Calculated properties

Crystal, Symmetry, System, Functional, Result, experiment
Mg5Y6Bi, No. 71, "neutral Y monovacancy (V_Y) (next to 1 Bi, 7 Mg and 6 Y), periodic cell with 24 atoms", optB88-vdW, density of states within about 0.4 eV of the Fermi energy 0.918 states/eV per atom, -
WInOBr4, No. 2, -, r2SCAN+rVV10, density of states within about 0.4 eV of the Fermi energy 0.535 states/eV per atom, -
Fe3Ga, Pm-3n, -, DFT (r2SCAN), density of states within about 0.4 eV of the Fermi energy 0.519 states/eV per atom; DOS spin polarization near EF -24.93 %; max. atomic spin moment ms 2.564 Bohr magnetons, Fe3Ga (Fm-3m): ordered moment 1.7 μB (for Fe)
Fe5CoRh2, No. 139, -, DFT (r2SCAN), density of states within about 0.4 eV of the Fermi energy 0.394 states/eV per atom; DOS spin polarization near EF -38.13 %; polycrystalline shear modulus in the Voigt-Reuss-Hill approximation 105.3 GPa; modulus of elasticity (Hill average) 270.0 GPa; highest Γ-point phonon frequency of the simulation cell 316.5 1/cm; max. atomic spin moment ms 3.209 Bohr magnetons, -
HfTiAl4, No. 216, -, DFT (r2SCAN), density of states within about 0.4 eV of the Fermi energy 0.372 states/eV per atom, -
LaGa2, Fd-3m, -, DFT (r2SCAN), density of states within about 0.4 eV of the Fermi energy 0.487 states/eV per atom, -
LaPt2Zn4, P42/mnm, -, r2SCAN+SOC, density of states within about 0.4 eV of the Fermi energy 0.366 states/eV per atom, -
W2N3, P63/mmc, -, DFT (LDA), density of states within about 0.4 eV of the Fermi energy 0.414 states/eV per atom, -